- HfS3 (space group P21/m): HSE06+D3 volume 19.6 Å³/atom
- RuCuO₂ (space group R-3m): DFT-r2SCAN energy of formation -0.75 eV/atom
- As8O11 (space group P1): r2SCAN with independent particles and G0W0's gap, where absorption reaches 1 per μm (remark: by direct transitions alone, 0.20 eV above the indirect gap) photon energy at which absorption reaches 1 per μm 4.72 eV
- Ca3Bi2Ge3O12 (space group Ia-3d), temperature: 300: DFT-PBEsol lattice thermal conductivity in its best direction at 300 K by the Boltzmann equation in PBEsol 1.46 W/(m K), mean lattice thermal conductivity with one isotope of each element at 300 K by the Boltzmann equation in PBEsol 1.47 W/(m K), share of the heat-carrying phonons' scattering that is by four-phonon collisions at 300 K by the Boltzmann equation in PBEsol 10 %, free path beyond which half of the heat is carried at 300 K by the Boltzmann equation in PBEsol 7.7 nm
- VTaN₂ (space group P-6): DFT-r2SCAN volume 10.4 Å³/atom
- LiCaYIr3 (space group R3m): DFT-r2SCAN volume 17.6 Å³/atom
- RbKCeTeO6 (space group F-43m): r2SCAN+rVV10 density 5.59 g/cm³, energy above competing phases -20 meV/atom, cohesive energy 4.86 eV/atom
- AlPtLaSi (space group Cmcm): r2SCAN+rVV10 density 7.98 g/cm³, cohesive energy 5.84 eV/atom, states at Fermi level 0.60 per eV per atom
- TaNaS₂ (space group P6₃/mmc): r2SCAN, of the electrons alone, at long wavelengths birefringence 1.230
- KClF₂ (space group R-3m): DFT-HSE06 volume 23.6 Å³/atom
- PbRb₂GeBr₆ (space group Pc): DFT-r2SCAN calculated least direct gap 2.53 eV
- MnNaCl₃ (space group R-3): r2SCAN+U+rVV10 (remark: the magnetic order is undecided) largest atomic moment 4.49 μB, magnetisation 0.00 T, lead of parallel spins over the best other order 0.0 meV per magnetic atom
- AlLiH₄ (space group I-4): DFT-r2SCAN volume 15.4 Å³/atom; vs experiment: AlLiH4 (P21/c): volume = 11.47 Å³/atom (diffraction)
- SrRaAs₂ (space group P-62m), temperature: 300: r2SCAN+rVV10 lattice thermal conductivity in its best direction at 300 K by the Boltzmann equation in r2SCAN 1.88 W/(m K), lattice thermal conductivity in its worst direction at 300 K by the Boltzmann equation in r2SCAN 1.74 W/(m K), ratio of the best direction's lattice thermal conductivity to the worst's at 300 K by the Boltzmann equation in r2SCAN 1.08, mean lattice thermal conductivity with one isotope of each element at 300 K by the Boltzmann equation in r2SCAN 1.79 W/(m K), mean width of the phonons, as a share of their frequency, at 300 K by the Boltzmann equation in r2SCAN 2.2 %, share of the lattice thermal conductivity that is tunnelling between modes at 300 K by the Boltzmann equation in r2SCAN 6 %
- Ca2Cd5Si (space group P4/mmm), wavelength: 532, thickness: 10: PBEsol, for the best-conducting or the mean polarisation energy of the lowest plasmon for the best-conducting or the mean polarisation 10.69 eV
- Mg₃Li₆N₄ (space group P3m1): DFT-r2SCAN calculated band gap 1.59 eV